Formula  Symmetry  System  lab value  Functional  V/N [Å³/atom]
tetragonal SiC  P4122  -  SiC (24-layer polytype, R3m): volume 10.37 Å³/atom (diffraction)  HSE06  11.0
C3H5N3O8  Cmc21  -  volume 10.48 Å³/atom (293 K, diffraction)  rVV10  10.0
orthorhombic Al5Zn  Pmma  -  -  r2SCAN  15.9
trigonal In4Al2Sb3As3  P3m1  -  -  LDA  28.6
tetragonal NbVRu4Zn2  P4/mmm  -  -  PET-OMAD-S (machine-learned potential)  13.7
orthorhombic RhGe  Pnma  -  volume 15.01 Å³/atom (diffraction)  PET-MAD-S 1.6 (machine-learned potential)  15.3
Ca2NiO4  I4/mmm  spins alternating (101) planes  -  r2SCAN  11.4
BiSbOS2  P4/nmm  -  -  BEEF-vdW  21.9